formula & space group & system & theory & remark & result & experimental value \\
\hline
AlInPSb & No. 25 & on the lattice of InGaPSb & DFT-PBE & - & calculated band gap 0.2 eV & - \\
Heusler GeLiPd₂ & No. 225 & - & DFT-PBE & - & volume 14 Å³ per atom & - \\
GaInO₆Sc₂ & No. 146 & +3% shear strain between [0001] and [11-20] & MACE-MPA-0 (machine-learned potential) & - & energy relative to the unstrained cell 2.289 meV/atom; shear stress 2.078 GPa & - \\
Co2AgAu & P-6m2 & +1.5% uniaxial strain along [1-100] & DFT-PBEsol & - & magnetic moment 0.9 μB per atom & - \\
ScInN2 & Pmn21 & - & MACE-MPA-0 (machine-learned potential) & - & shear modulus (Hill average) 43.43 GPa; Young's modulus (Hill average) 116.4 GPa; Poisson's ratio (Hill average) 0.340; longitudinal speed of sound in a polycrystal 5.955 km/s; transverse speed of sound in a polycrystal 2.931 km/s; elastic Debye temperature 393.6 K & - \\
Mg₃O₄Zn & No. 221 & +1.5% shear strain between [001] and [110] & revPBE+U+D4 & - & mean electronic relative permittivity 3.659; long-wavelength refractive index (mean over directions) 1.913 & - \\
Ba₂O₆PbRu & No. 123 & +3.6% uniaxial strain along [100], other dimensions held & DFT-PBEsol & - & mean distance to the nearest neighbour 2.207 Å; shortest distance from Ba to its first shell of neighbours 2.879 Å; longest distance from Ba to its first shell of neighbours 3.100 Å & - \\
CdSe₂Sn & - & 2D slab, +3% uniaxial strain along a shortest lattice vector, other dimensions held & DFT-r2SCAN & - & mean distance to the nearest neighbour 2.638 Å; height between the outermost atoms 3.310 Å; shortest distance from Se to its first shell of neighbours 2.606 Å; longest distance from Se to its first shell of neighbours 2.811 Å & - \\
N₅Ta₄ & No. 87 & - & PET-OMat-S (machine-learned potential) & - & volume 11 Å³ per atom & - \\
CrMnS₂ & No. 44 & - & MACE-MPA-0 (machine-learned potential) & - & shear modulus (Hill average) 27.08 GPa; Young's modulus (Hill average) 67.39 GPa; Poisson's ratio (Hill average) 0.244; longitudinal speed of sound in a polycrystal 4.263 km/s; transverse speed of sound in a polycrystal 2.480 km/s; elastic Debye temperature 324.2 K & - \\
Hf & Im-3m & - & MACE-MPA-0 (machine-learned potential) & - & volume 23 Å³ per atom & Hf (P63/mmc): volume 22.35 Å³/atom (diffraction) \\
Cu₄Ge₂Hf₃ & No. 189 & +3.6% uniaxial strain along [11-20] & DFT-r2SCAN & - & density of states within about 0.2 eV of the Fermi level 0.351 states/eV per atom; energy relative to the unstrained cell 9.709 meV/atom; uniaxial stress, positive in tension 5.429 GPa & - \\
ThSn3 & Pm-3m & on the lattice of ThRh3 & DFT-PBEsol & doubtful & density of states within about 0.2 eV of the Fermi level 0.621 states/eV per atom; mean Fermi velocity 6.095 10⁵ m/s & - \\
HfO₈Ti₃ & No. 166 & - & DFT-PBEsol & - & volume 10 Å³ per atom & - \\
HfO₆Sn₂ & No. 139 & - & revPBE & - & calculated band gap 0.8 eV & - \\
TaW2Mo2C5 & P3m1 & +3% shear strain between [1-100] and [0001] & DFT-PBE & - & mean distance to the nearest neighbour 2.176 Å; shortest distance from Mo to its first shell of neighbours 2.149 Å; longest distance from Mo to its first shell of neighbours 2.251 Å & - \\
MoSe₄W & - & 2D slab, -1% biaxial strain in its plane & Stillinger-Weber (force field) & without LO-TO splitting & highest zone-center phonon 392 cm⁻¹ & - \\
GeNiRu₃Si₃ & No. 6 & - & DFT-r2SCAN & - & volume 13 Å³ per atom & - \\
L1₁-ordered CuPt & - & - & DFT-PBEsol & - & volume 13 Å³ per atom & - \\
NbO₄V & No. 119 & -0.75% uniaxial strain along [001] & DFT-PBE & - & density of states within about 0.2 eV of the Fermi level 0.537 states/eV per atom; spin polarisation near the Fermi level 89.41 %; largest spin moment on one atom 1.706 μB; energy relative to the unstrained cell 0.392 meV/atom; uniaxial stress, positive in tension -0.732 GPa & - \\
FeCoSi4 & R-3m & at 10 GPa & PET-OMat-S (machine-learned potential) & - & volume 12 Å³ per atom & - \\
Br₂Cs₃I₃Rb₂ & No. 139 & - & PET-OMAD-S (machine-learned potential) & - & lowest optical phonon at the zone centre (negative if imaginary) 12.25 cm⁻¹ & - \\
BrMg₂P & No. 187 & - & SevenNet-0 (machine-learned potential) & - & volume 25 Å³ per atom & - \\
CdS₂Zn & No. 156 & - & PET-MAD-S 1.6 (machine-learned potential) & - & formation energy -0.9 eV per atom & - \\
SnPt2S6 & P-3m1 & +2% biaxial strain in the (0001) plane & PBE+D3(BJ) & - & volume 19 Å³ per atom & - \\
W5Mo2 & I4/mmm & +1.2% biaxial strain in the (001) plane & DFT-PBEsol & - & volume 16 Å³ per atom & - \\
Cu₂GeSiSr₂ & No. 25 & +2% biaxial strain in the (001) plane & DFT-PBEsol & - & longest distance from Sr to its first shell of neighbours 3.384 Å; strain normal to the (001) plane -1.821 % & - \\
Cd₂HgSe₆Zn₃ & No. 156 & - & Stillinger-Weber (force field) & - & bulk modulus 60 GPa & - \\
Se₄SnTa & No. 10 & - & DFT-r2SCAN & - & density of states within about 0.2 eV of the Fermi level 0.402 states/eV per atom & - \\
In₈SSe₅Te₂ & - & 2D slab, -1.5% uniaxial strain in its plane, at right angles to a shortest lattice vector & HSE06@PBE & - & calculated band gap 2.3 eV & - \\
cubic perovskite barium ruthenate & No. 221 & - & DFT-r2SCAN & - & volume 13 Å³ per atom & BaRuO3 (R-3m): volume 13.78 Å³/atom (diffraction) \\
γ-Si3N4 & Fd-3m & +0.5% biaxial strain in the (001) plane & DFT-PBEsol & - & energy relative to the unstrained cell 0.731 meV/atom; mean in-plane stress, positive in tension 2.892 GPa & - \\